Simulation summary

full-Heusler Ru2VSi, under 10 GPa
functional: vdW-DF-cx
remark: not the ground state; without LO-TO splitting
highest zone-center phonon: 335 cm-1

Al2In3P4Sb in Imm2, #44, -1.6% uniaxial strain parallel to [100]
functional: SevenNet-0 (machine-learned potential)
remark: without LO-TO splitting
highest zone-center phonon: 379 cm-1

CaZn5S4Te2 in P3m1
functional: PBEsol
remark: without LO-TO splitting
highest zone-center phonon: 331 cm-1

InSb, +2.4% uniaxial strain parallel to [001]
functional: r²SCAN
remark: without LO-TO splitting
highest zone-center phonon: 172 cm-1
measured: unstrained InSb (zinc blende, F-43m): highest zone-centre phonon = 180 cm⁻¹ (Raman spectroscopy)

TaAlSr2O6 in I4/m, #87, with the lattice vectors of Sr2AlBiO6
functional: r²SCAN
remark: doubtful; without LO-TO splitting
highest zone-center phonon: 806 cm-1

NbWSSe3 in P3m1
functional: r²SCAN+D3(BJ)
remark: without LO-TO splitting
highest zone-center phonon: 404 cm-1

YAg5 in P4/mmm, #123
functional: BEEF-vdW
remark: without LO-TO splitting
highest zone-center phonon: 143 cm-1

IrNaTe2 in P6_3/mmc, #194
functional: PET-OMat-S (machine-learned potential)
remark: without LO-TO splitting
highest zone-center phonon: 174 cm-1

CdSb2 in P4_32_12, #96
functional: r²SCAN+D3(BJ)
remark: without LO-TO splitting
highest zone-center phonon: 187 cm-1

YTlGeI6 in P312
functional: r²SCAN
remark: without LO-TO splitting
highest zone-center phonon: 169 cm-1

Sc2RbF7 in Cmmm, #65
functional: r²SCAN
remark: without LO-TO splitting
highest zone-center phonon: 531 cm-1

Ru2LaSiAs in I4mm, #107, (001) biaxial strain, ε = +0.5%
functional: PBEsol
remark: without LO-TO splitting
highest zone-center phonon: 373 cm-1

Al3InN2As2 in P3m1, #156
functional: r²SCAN
remark: without LO-TO splitting
highest zone-center phonon: 703 cm-1

CsGeTeS2 in P1, #1
functional: optB88-vdW
remark: without LO-TO splitting
highest zone-center phonon: 436 cm-1

Ga3In2As2Sb3 in R3m, #160, (10-10) biaxial strain, ε = +0.5%
functional: r²SCAN
remark: without LO-TO splitting
highest zone-center phonon: 248 cm-1

Zr3TaC in Pm-3m
functional: r²SCAN
remark: without LO-TO splitting
highest zone-center phonon: 513 cm-1

Ga5N2PAs2 in Cm
functional: PET-OMat-S (machine-learned potential)
remark: without LO-TO splitting
highest zone-center phonon: 528 cm-1

PtS in P4_2/mmc, #131, under biaxial strain of -2.4% in the (110) plane, other dimensions fixed
functional: HSE06
remark: without LO-TO splitting
highest zone-center phonon: 524 cm-1

SiGe3O8 in P-4, +2.4% biaxial strain in the (001) plane, other dimensions held
functional: HSE06
remark: without LO-TO splitting
highest zone-center phonon: 1070 cm-1

Nb2ScB6 in P6/mmm, #191
functional: r²SCAN
remark: without LO-TO splitting
highest zone-center phonon: 826 cm-1

Ca2Ba3As4 in C2/m, #12
functional: PET-MAD-S 1.6 (machine-learned potential)
remark: without LO-TO splitting
highest zone-center phonon: 247 cm-1

GaCdPSe in R3m, #160
functional: PBEsol
remark: without LO-TO splitting
highest zone-center phonon: 326 cm-1

alpha-cristobalite GeO2 in P41212, -0.5% biaxial strain in the (100) plane
functional: r²SCAN
remark: without LO-TO splitting
highest zone-center phonon: 947 cm-1
measured: unstrained GeO2 (rutile-type, P42/mnm): highest zone-centre phonon = 873 cm⁻¹ (300 K, micro-Raman spectroscopy)

ScCdSe2 in R-3m, #166
functional: PBEsol
remark: without LO-TO splitting
highest zone-center phonon: 269 cm-1